Calculations on L12 VRh<sub>3</sub> with r2SCAN yield a resistivity ρ at 300 K of 10.0 μΩ-cm.
With PBEsol + spin-orbit coupling, we obtain for Ta<sub>4</sub>N<sub>5</sub> [I4/m] a resistivity ρ at 300 K of 37.0 μΩ-cm.
With r2SCAN, we obtain for metallic lithium [Fm-3m] a resistivity ρ at 300 K of 8.7 μΩ-cm. In experiments on Li (Im-3m), the resistivity is 8.55 μΩ cm (273 K, conductivity).
Calculations on ThCr2Si2-type BaRu2As2 [I4/mmm] with r2SCAN yield a resistivity ρ at 300 K of 29.0 μΩ-cm. In experiments on it, the resistivity is 170 μΩ cm (polycrystal, 310 K, DC four-probe).
With r2SCAN, we obtain for BaZn<sub>2</sub>Si<sub>2</sub> [I4/mmm] a resistivity ρ at 300 K of 23.0 μΩ-cm.
With r2SCAN, we obtain for SrCaN [C2/m] a resistivity ρ at 300 K of 9.9 μΩ-cm.
With r2SCAN, we obtain for tricopper silicide [I4/mmm] a resistivity ρ at 300 K of 5.8 μΩ-cm. Experimentally, Cu3Si (phase not stated) has a resistivity of 53 μΩ cm (film, 293 K).
Calculations on NbNiAs<sub>2</sub> [Pnma] with r2SCAN yield a resistivity ρ at 300 K of 49.0 μΩ-cm.
Calculations on LaPdTl [P-62m] with r2SCAN yield a resistivity ρ at 300 K of 71.0 μΩ-cm.
With r2SCAN, we obtain for CaPdIn4 [Cmcm] a resistivity ρ at 300 K of 16.0 μΩ-cm.
Calculations on Heusler Ni<sub>2</sub>TiGa [Fm-3m] with r2SCAN yield a resistivity ρ at 300 K of 65.0 μΩ-cm.
Calculations on LaMn<sub>2</sub>Ge<sub>2</sub> [I4/mmm] with PBEsol yield a resistivity ρ at 300 K of 200.0 μΩ-cm.